Within hybrid DFT (HSE06), chalcopyrite CdGeP2 ((001) in-plane biaxial strain of +1.5%) is found to have a volume of 22.8 A^3/atom. Experimentally, unstrained CdGeP2 (I-42d) has a volume of 22.15 Å³/atom (diffraction). Ag3PO4 [I-42m] was studied in DFT (r2SCAN), where its volume equals 14.3 A^3/atom. When Ag3PO4 (P-43n) is measured, the volume is 13.68 Å³/atom (diffraction). Within DFT-PBEsol, Zr2WC2 [P4/mbm] is found to have a volume of 12.7 A^3/atom. AgAlS2 [Pna21] (uniaxially strained by -1.5% along [001]) was studied in hybrid DFT (HSE06), where its volume equals 21.4 A^3/atom. Measurements on unstrained AgAlS2 (P3m1) find a volume of 18.14 Å³/atom (diffraction). Ni3Ga [I4/mmm] was studied in DFT-PBEsol, where its volume equals 11.1 A^3/atom. TaIrGe [P-43m] was studied in PET-MAD-S 1.6 (machine-learned potential), where its volume equals 18.9 A^3/atom. Within PET-OMat-S (machine-learned potential), RuCo2Ni2 [C2/m] is found to have a volume of 11.5 A^3/atom. Pt2S2SeTe [P1] (Cm ordering, 54% unlike pairs) was studied in rev-vdW-DF2, where its volume equals 20.4 A^3/atom.